formula  space group  system  theory  result  experimental value
monoclinic Bi<sub>2</sub>GaSbTe<sub>6</sub>  Cm  -  LDA  density of states within about 0.4 eV of the Fermi level 0.354 states/eV per atom  -
trigonal Si<sub>6</sub>GeSn<sub>5</sub>  P3m1  Mg-on-Sn substitution (site 5 of 5), 1/15 substitution  PBE  lattice constant a 4.190 Å; lattice constant c 21.11 Å; mean distance from the doped site to its 4 nearest neighbours 2.640 Å; change in volume per atom -0.123 %  -
Sr2SnBiP2  P4mm  -  MACE-MPA-0 (machine-learned potential)  shear modulus (Hill average) 10.19 GPa; Young's modulus (Hill average) 27.92 GPa; elastic constant C11 68.68 GPa; elastic constant C12 37.34 GPa; elastic constant C13 18.51 GPa; elastic constant C33 47.27 GPa  -
monoclinic ZnCd<sub>3</sub>S<sub>3</sub>Se  Cm  -  PBEsol  mean distance from Zn to its 4 nearest neighbours 2.394 Å; mean distance from Cd to its 4 nearest neighbours 2.543 Å  -
CdZnPF  P-6m2  Se substituting for P, 1 in 8  PBE  density of states within about 0.4 eV of the Fermi level 0.046 states/eV per atom  -
orthorhombic CoNi<sub>2</sub>Si<sub>6</sub> (cobalt nickel silicide)  Immm  (100) face, thickness t = 3.8 Å  LDA  surface energy 1.7 J/m²  -
MnPtTe2  P-3m1  (10-10) surface, 14.8 Å film  PBE  mean distance to the nearest neighbour 2.771 Å; distance between the film's outermost nuclei 13.78 Å; shortest distance between two atoms 2.708 Å  -
orthorhombic WIrO<sub>4</sub> (tungsten iridium oxide)  Cmmm  (100) face, thickness t = 9.8 Å  PBEsol  surface energy 1.9 J/m²  -
BiSbSeTe<sub>2</sub>  -  2D slab  PET-MAD-S 1.6 (machine-learned potential)  formation energy -0.3 eV per atom  -
tetragonal WGeSi  I4mm  (100) face, thickness t = 8.1 Å  SevenNet-l3i5 (machine-learned potential)  surface energy 2.3 J/m²  -
rhombohedral bismuth  -  (11-20) face, thickness t = 11.5 Å  MACE-MPA-0 (machine-learned potential)  surface energy 0.3 J/m²  Bi (phase not stated): mean surface energy 0.55 J/m² (523 K)
rhombohedral Sr<sub>2</sub>OS  R-3m  (11-20) face, thickness t = 5.9 Å  HSE06@PBE  theoretical band gap 2.5 eV  -
orthorhombic Si<sub>2</sub>CN<sub>4</sub>  Aea2  (100) face, thickness t = 13.8 Å  MACE-MPA-0 (machine-learned potential)  surface energy 1.2 J/m²  -
trigonal lanthanum yttrium oxide (LaYO<sub>3</sub>)  P-3m1  N-on-O substitution (next to 4 Y), 16.7% N-doped  BLYP  net spin moment of the cell 1 μB; largest spin moment on one atom 0.468 μB  -
rhombohedral graphite (carbon)  -  substitutional B, 12.5% B-doped  rev-vdW-DF2  lattice constant a 2.520 Å; lattice constant c 9.559 Å; mean distance from the doped site to its 3 nearest neighbours 1.498 Å; change in volume per atom 0.939 %  -
tetragonal hafnium silicate (HfSiO<sub>4</sub>)  I4<sub>1</sub>/amd  -  MACE-MPA-0 (machine-learned potential)  volume 11 Å³ per atom  volume 10.73 Å³/atom (diffraction)